h-BN (P63/mmc), -1% uniaxial strain along [11-20] by GFN1-xTB (tight binding) (remark: doubtful) -> hole effective mass (harmonic mean over directions) 1.242 m₀
ordered In0.25Ga0.75Se (P3m1, #156) by LDA -> hole effective mass (harmonic mean over directions) 0.154 m₀
TiSi2O6 (C2, #5) by r2SCANh -> calculated bandgap energy 5.7 eV
SnLi2TeO6 (R3, #146) by LDA (remark: doubtful: it includes the strain energy of another functional's geometry) -> enthalpy of formation -1.9 eV per atom
SrSeS (Cc, #9) by LDA -> minimum optical phonon frequency ω_min at the Γ point (imaginary modes negative) 67.59 cm⁻¹
half-Heusler BiNiLu by PBE -> speed of sound (longitudinal, polycrystalline) 3.636 km s⁻¹, polycrystalline transverse sound velocity 2.093 km s⁻¹, θ_D from elastic constants 246.0 K
SiO2 (P6222, #180) by PBE+D3 -> average volume per atom 14 Å^3/atom [experiment: volume = 13.23 Å³/atom (diffraction)]
TiTaAl4 (Amm2) by PBEsol -> average volume per atom 16 Å^3/atom
ScP (scandium phosphide) (Fm-3m, #225), lattice parameters set to ScAs values by PBEsol (remark: without LO-TO splitting) -> highest optical phonon frequency at Γ 264 cm⁻¹
AsSbSTe2 (R3m, #160), at 4 GPa by GW (G₀W₀@PBE) (remark: doubtful: the step to a band edge, which was taken from another method's bands, may not hold here) -> calculated bandgap energy 0.2 eV
TaNbAl6 (C2/m) by PBEsol -> enthalpy of formation -0.4 eV per atom
HfMoSi (hafnium molybdenum silicide) (Ima2, #46) by PBEsol -> calculated density 10.45 g/cm³, average nearest-neighbor distance 2.595 Å, unit-cell parameter a 5.063 Å, unit-cell parameter b 6.226 Å, lattice parameter c 6.098 Å, mean Mo-site bond distance (CN = 4) 2.597 Å